compound  symmetry  case  method  remark  result  experiment
Y<sub>3</sub>ZnGa<sub>2</sub>  P-3m1  neutral Y vacancy defect (next to 5 Ga and 3 Zn), 36-atom host supercell  r2SCAN+rVV10  -  DOS within ~0.4 eV of E<sub>F</sub> 0.569 states/eV per atom  -
Zr2TiVN4  R3m  (11-20) surface, 7.7 Å film  HSE06  doubtful: it includes the strain energy of another functional's geometry  surface energy γ 2.4 J/m^2  -
SrCo<sub>2</sub>Zn<sub>3</sub>  P6/mmm  neutral Sr vacancy defect, 36-atom host supercell  r2SCAN+rVV10  doubtful  M<sub>tot</sub> per cell 0.102 μ_B; largest local magnetic moment (spin contribution) 1.600 μ_B  -
Fe<sub>2</sub>Pt<sub>2</sub>Ni<sub>3</sub>  I4/mmm  -  PBEsol  -  DOS within ~0.4 eV of E<sub>F</sub> 1.253 states/eV per atom; spin polarisation near the Fermi level -43.95 %; largest local magnetic moment (spin contribution) 2.729 μ_B  -
Zr<sub>5</sub>N<sub>5</sub>O<sub>2</sub>  C2/m  neutral Zr vacancy defect (next to 5 N and 1 O), 36-atom host supercell  PBEsol  doubtful: the average over energy may be far from the value at the Fermi level itself, and can even change the other way  DOS within ~0.4 eV of E<sub>F</sub> 0.098 states/eV per atom  -
TiSnS4  P3m1  neutral S-on-Sn antisite (site 2 of 2), 36-atom cell, from the pure elements  N12  doubtful: it includes the strain energy of another functional's geometry  energy of formation 3.2 eV  -
H<sub>2</sub>MnOCl<sub>2</sub>  Pnma  (100) slab, 4.4 Å thick film  HSE12  -  electron affinity χ 2.1 eV  -
tetragonal potassium manganese trifluoride  I4/mcm  -  PBEsol  not the ground state  cell parameter a 5.866 Å; c-axis length 8.417 Å; D<sub>calc</sub> 3.463 g/cm3; average nearest-neighbour interatomic distance 2.228 Å; average distance d<sub>avg</sub> from K to the 12 nearest atoms 2.953 Å  a = 5.899, c = 8.38 Å (140 K, high-resolution time-of-flight neutron powder diffraction); KMnF3 (perovskite, Pm-3m): density 3.42 g/cm³
RbKBi<sub>2</sub>O<sub>4</sub>  C2  (100) slab, 9.8 Å thick film  HISS+SOC  -  electron affinity χ 2.6 eV  -
VMoRu  P4/nmm  -  r²SCAN  -  cell parameter a 3.030 Å; c-axis length 9.281 Å  -
TmZnSn2  P4/nmm  -  HSE12s  -  theoretical electronic band gap 0.0 eV  -
M'-type gadolinium tantalate  -  -  HISS  doubtful: the k-points may have missed a band edge, or a crossing of bands  theoretical electronic band gap 6.5 eV  -
Mg<sub>2</sub>PbS<sub>3</sub>  -  slab model of the (11-20) surface, ~8 Å thick, indexed on the ordered crystal's axes, outermost Pb replaced by Hg  optB86b-vdW  -  electron affinity χ 5.0 eV  -
Ca<sub>2</sub>Ir<sub>4</sub>Ga<sub>3</sub>Sn  P-4m2  neutral Ca-on-Ga antisite defect (4-fold site), vs. pure elements, 30 atoms/cell  HSE06  doubtful: it includes the strain energy of another functional's geometry  energy of formation 0.8 eV  -
Sc<sub>4</sub>VRu<sub>5</sub>  P4/mmm  neutral Ru vacancy defect (site 1 of 3), 40-atom host supercell  r²SCAN  -  average outward displacement of the defect's nearest neighbors 0.007 Å; max. displacement of host atoms 0.029 Å  -
Nb2WCrC2  No. 99  -  PBEsol  -  c<sub>33</sub> 533.6 GPa; c<sub>44</sub> 138.8 GPa; Hill-averaged Poisson ratio 0.263; longitudinal wave velocity of the polycrystalline aggregate 7.076 km s⁻¹; polycrystalline transverse sound velocity 4.011 km s⁻¹; Debye temperature Θ<sub>D</sub> from the average sound velocity 579.0 K  -
Ni<sub>7</sub>Al  I4/mmm  (100) slab, 5.2 Å thick film  PBEsol+DMFT  -  largest screened d-shell local moment in the paramagnetic phase 0.638 μ_B; largest instantaneous d-electron local moment 1.040 μ_B; ratio of the quasiparticle effective mass to the band mass 3.001  -
YLu<sub>2</sub>Au<sub>5</sub>  Amm2  -  r²SCAN  -  bulk modulus 106 GPa  -
MgLa<sub>2</sub>P<sub>2</sub>  P4/mbm  -  r2SCAN+SOC  -  theoretical electronic band gap 0.0 eV  -
Ag2Rh2Pt5  Imm2  -  r²SCAN  -  atomic volume 15 A^3/atom  -
WMoGe<sub>2</sub>Si<sub>2</sub>  P4/mmm  (110) slab, 9.2 Å thick film  r²SCAN  -  average nearest-neighbour interatomic distance 2.548 Å; film thickness (nucleus to nucleus) 7.156 Å; minimum nearest-neighbour distance 2.442 Å  -
L12 TiPd<sub>3</sub>  -  Ga on the Ti site, site fraction 1/8  OFR2  doubtful  DOS within ~0.4 eV of E<sub>F</sub> 0.302 states/eV per atom  -
LiYbPb  P-6m2  (11-20) slab, 9.7 Å thick film  SOGGA  doubtful  DOS within ~0.2 eV of E<sub>F</sub> 0.515 states/eV per atom  -
Ti<sub>6</sub>AlGaC  F-43m  -  PBEsol  -  atomic volume 15 A^3/atom  -